Task: estimate the WC result for ZnSe in Fm-3m, cubic.
Answer: atomic volume 19 Å3/atom
When ZnSe (F-43m) is measured, the volume is 22.76 Å³/atom (diffraction).

Q: What does DFT (PBEsol) give for YPd2Ag4 in I4/mmm, tetragonal?
A: The atomic volume is 18 Å3/atom.

Task: estimate the r2SCAN meta-GGA result for ordered Al0.25Ga0.75Sb0.75As0.25 in Pm, monoclinic.
Answer: atomic volume 27 Å3/atom

Q: What does vdW-DF2 give for ordered CsCl0.25Br0.75 in Pm-3m, cubic?
A: The atomic volume is 49 Å3/atom.

Task: estimate the HSEsol result for Zr2WN in P63/mmc.
Answer: atomic volume 16 Å3/atom

Q: What does r2SCAN meta-GGA give for K2TlAsBr6 in R3?
A: The atomic volume is 36 Å3/atom.

Task: estimate the SevenNet-0 (machine-learned potential) result for TaMoIr10 in C2/m, monoclinic.
Answer: atomic volume 15 Å3/atom

Q: What does r2SCAN meta-GGA give for AuInS2 in R-3m, rhombohedral (uniaxial [0001] strain of -1%)?
A: The atomic volume is 24 Å3/atom.

Q: What does PET-MAD-S 1.6 (machine-learned potential) give for KLa2NbO6 in C2/m (-2% biaxial strain in the (001) plane)?
A: The atomic volume is 15 Å3/atom.

Task: estimate the PET-MAD-S 1.6 (machine-learned potential) result for ordered AlP0.5As0.5 in P-4m2, tetragonal (under 2 GPa pressure).
Answer: atomic volume 21 Å3/atom

Task: estimate the DFT (PBEsol) result for rock-salt HfN in Fm-3m, cubic (+2% biaxial strain parallel to (111)).
Answer: atomic volume 12 Å3/atom
As measured, unstrained HfN (Fm-3m) has a volume of 11.53 Å³/atom (diffraction).

Q: What does r2SCAN meta-GGA give for Al3GaPAsSb2 in Amm2?
A: The atomic volume is 25 Å3/atom.